First-principles data

Compound; Space group; System; Method; Estimated energy of Ce³⁺'s lowest 4f-5d absorption [eV]
CsBaI3; Pnma; -; r²SCAN+U ΔSCF, scaled to measurement; 3.30
BaMg2Ga2N4; P4/m; -; r²SCAN+U ΔSCF, scaled to measurement; 2.24
CsBaH3; Pnma; -; r²SCAN+U ΔSCF, scaled to measurement; 2.44
beta-dicalcium silicate; P2_1/c; -; r²SCAN+U ΔSCF, scaled to measurement; 3.46
BaInI3; P21/c; -; r²SCAN+U ΔSCF, scaled to measurement; 2.94
Li2Ba2Mg2Al2GeSiN8; C2; -; PBEsol ΔSCF, scaled to measurement; 2.12
Rb5Gd2Sc3O10; Cmcm; -; r²SCAN+U ΔSCF, scaled to measurement; 2.06
BaSrOCl2; C2/m; -; r²SCAN+U ΔSCF, scaled to measurement; 2.95
chalcopyrite CaGeN2; -; -; r²SCAN+U ΔSCF, scaled to measurement; 2.86
Ca2Lu2Si2O9; P2_1/c; -; PBEsol ΔSCF, scaled to measurement; 3.71
strontium germanate; P-1; -; r²SCAN+U ΔSCF, scaled to measurement; 3.62
Ba8Sr7Y9Al8O39N; Pm; site: Y1; PBEsol ΔSCF, scaled to measurement; 2.52
Cs2CaO2; Ibam; -; r²SCAN+U ΔSCF, scaled to measurement; 1.97
tetragonal lanthanum oxyfluoride; -; -; PBEsol ΔSCF, scaled to measurement; 3.62
GdSiO3; P2_1/c; -; PBEsol ΔSCF, scaled to measurement; 3.54
CaLuYO4; Pnma; -; PBEsol ΔSCF, scaled to measurement; 2.58